r²SCAN run on C2 Li1 O6 Rh1 in R-3 finished: calculated min. direct gap = 2.45 eV
r2SCAN+rVV10 run on Ag1 P1 Rb2 S4 in Fddd finished: calculated min. direct gap = 2.90 eV; vs experimental value: Ag1 P1 Rb2 S4 (P-1): band gap = 2.6 eV (298 K, diffuse reflectance)
HSE06 run on strontium cerium nitride SrCeN2 in I41/amd finished: calculated min. direct gap = 1.66 eV
HSE06 run on As4 Ga4 In1 P1 in I-4 finished: calculated min. direct gap = 1.36 eV